DFT results

r²SCAN predicts that triclinic Sr2TlInBr2Cl4 [P1] (remark: doubtful) has an effective mass of electrons of 0.86 m_e.
SevenNet-l3i5 (machine-learned potential) predicts that SmNi2P2 [Fmmm] (+3% biaxial strain in the (001) plane) has an elastic strain energy of 15.40 meV atom⁻¹ and a direction-averaged in-plane stress σ_ip (positive for tension) of 5.584 GPa.
In experiments on TiS2 (C2/m), the volume is 39.12 Å³/atom (diffraction). optB86b-vdW predicts that tetragonal titanium disulphide (TiS2) [P42/mnm] has an atomic volume of 19.4 Å³ per atom.
rVV10 gives CaClI [C2/m] a min. optical phonon freq. at Γ (imag. as negative) of 40.85 cm-1.
PBEsol+DMFT gives Ag4NiAu [P4/mmm] a maximum long-time d-shell magnetic moment in the paramagnetic phase of 0.425 μ_B, a maximum instantaneous local moment of a d shell of 0.998 μ_B and a m*/m_band of 1.897.
vdW-DF3-opt2 gives orthorhombic K2Na2TiTe4 [C222] (+2% biaxial strain in the (100) plane) a calculated minimum direct energy gap of 1.351 eV.
MACE-MPA-0 (machine-learned potential) gives hexagonal VAuGa [P-62m] (remark: not the ground state; doubtful: it relaxed to a cell whose proportions differ from the given one's by over 8%) a min. optical phonon freq. at Γ (imag. as negative) of 44.28 cm-1.
PBEsol gives rhombohedral Ba2SrRe2O8 [R-3m] (remark: not the ground state) a highest Γ-point phonon frequency of the simulation cell of 848.4 cm-1.
PBEsol predicts that kotulskite (palladium monotelluride) [P63/mmc] (+1.2% biaxial strain in the (10-10) plane) (remark: without LO-TO splitting) has a highest-frequency Γ mode without LO–TO splitting of 174 cm-1.
r²SCAN gives tetragonal Mg2GeS4 [I-42m] a calculated minimum direct energy gap of 3.600 eV.
HSE06 predicts that orthorhombic RbSr2TaO5 [Immm] has a Debye temperature derived from elastic moduli of 397.8 K.
r²SCAN gives monoclinic LuScAu2O6 [P2/m] (+3% biaxial strain in the (100) plane) an atomic volume of 14.0 Å³ per atom.
r²SCAN gives hexagonal dilithium peroxide (LiO) [P-62m] a Tr(κ_L)/3 at 300 K of 9.022 W/(m·K), a 300 K lattice thermal conductivity (LTC) transverse to the c axis of 8.093 W/(m·K), a c-axis lattice thermal conductivity at 300 K of 10.88 W/(m·K) and an isotropic average of the lattice thermal conductivity tensor at 300 K in the absence of isotopic disorder of 9.072 W/(m·K).
PBEsol gives LaBiAl2O6 [Imm2] (remark: without LO-TO splitting) a highest-frequency Γ mode without LO–TO splitting of 730 cm-1.
PET-MAD-S 1.6 (machine-learned potential) gives rhombohedral NaMgBi [R-3m] a compression modulus of 28 GPa.
r²SCANh gives tetragonal MgCd4Te5 [I-4m2] a calculated band gap of 1.97 eV.